First-principles data

HgP2 (Pna21) (-1.5% uniaxial strain along [001]) was studied in r2SCAN meta-GGA (remark: without LO-TO splitting), where its highest Γ-point phonon frequency equals 466 cm-1.
Within HSE06 hybrid DFT, Cu2GeHgSe3Te (Cm, no. 8) (remark: doubtful) is found to have a computed bandgap of 0.47 eV.
Ga2Te3 (Cc) was studied in r2SCAN meta-GGA (remark: without LO-TO splitting), where its highest Γ-point phonon frequency equals 237 cm-1.
Within AM05, Sb3AlAs4 (P3m1) (remark: without LO-TO splitting) is found to have a highest Γ-point phonon frequency of 409 cm-1.
Within DFT (PBEsol), AsCuTe (Pnma, no. 62) is found to have a mean atomic volume of 24.2 A^3/atom.
Sr3S2Se (P-3m1) was studied in DFT-LDA, where its second-order elastic constant C13 equals 38.73 GPa, its second-order elastic constant C33 equals 88.93 GPa, its second-order elastic constant C44 equals 46.20 GPa, its Poisson's ratio from the Hill-averaged bulk and shear moduli equals 0.239, its longitudinal wave speed c_L in a polycrystal equals 4.927 km/s and its S-wave velocity of the polycrystalline material equals 2.885 km/s.
Within DFT (PBEsol), Cd5MgS4SeTe (Pm, no. 6) is found to have a formation energy per atom of -0.68 eV per atom.
Cu2I4Zn (I-42m, no. 121) (-1% uniaxial strain parallel to [100]) was studied in evGW@r2SCAN, where its computed E_g^dir equals 3.453 eV. When Cu2I4Zn (I-42m) is measured, the band gap is 3.1 eV (film, optical absorption).